* CaAgZn2 in R3m: r2SCAN theoretical band-gap energy 0.00 eV
* BaSi2 in P6/mmm, #191, uniaxial [11-20] strain of +1%, laterally clamped: MACE-MPA-0 (machine-learned potential) (remark: without LO-TO splitting) highest optical phonon frequency at Γ 294 cm^-1 [measured: BaSi2 (orthorhombic, Pnma): highest zone-centre phonon = 486 cm⁻¹ (film, Raman microscopy)]
* InSnRbBr6 in P312, #149: HSE06 theoretical band-gap energy 2.95 eV
* In2ZnSiO6 in R-3, #148: SCAN+rVV10 (remark: doubtful) hole effective mass (harmonic mean over directions) 1.455 m_e
* GaIn3O6 in R3, #146: HSE06 theoretical Eg (direct) 3.089 eV
* Ga3Ba2Si in P-6m2, #187: PET-OMAD-S (machine-learned potential) c44 28.94 GPa, VRH Poisson's ratio 0.227, polycrystalline longitudinal elastic wave velocity vl 3.845 km/s, S-wave velocity of the polycrystalline material 2.285 km/s, Debye temperature from elastic constants 251.7 K
* Sn3SiO8 in Immm, #71: HISS theoretical Eg (direct) 4.588 eV
* CuPd4Si3 in P4/mmm, #123: PET-MAD-S 1.6 (machine-learned potential) isotropic shear modulus μ (Hill approximation) 23.10 GPa, isotropic Young's modulus in the Voigt–Reuss–Hill (VRH) scheme 66.08 GPa, c11 171.9 GPa, c12 148.0 GPa, c13 150.4 GPa, c33 180.9 GPa
* MgSeS in Cm, #8: MS0 theoretical band-gap energy 1.09 eV
* TiZrAs2 in R-3m, #166: PBEsol ΔHf -1.02 eV/atom
* AlCuPd2 in Fmmm, #69: r2SCAN+SOC density of states N(E) averaged over approximately EF ± 0.4 eV 0.253 states/eV per atom
* Li7TaO6 in R3, +2.4% biaxial strain in the (0001) plane: r2SCAN minimum optical phonon frequency ω_min at the Γ point (imaginary modes negative) 169.4 cm^-1, average high-frequency dielectric constant 3.224, mean long-wavelength refractive index 1.796, signed birefringence (nε − nω) 0.017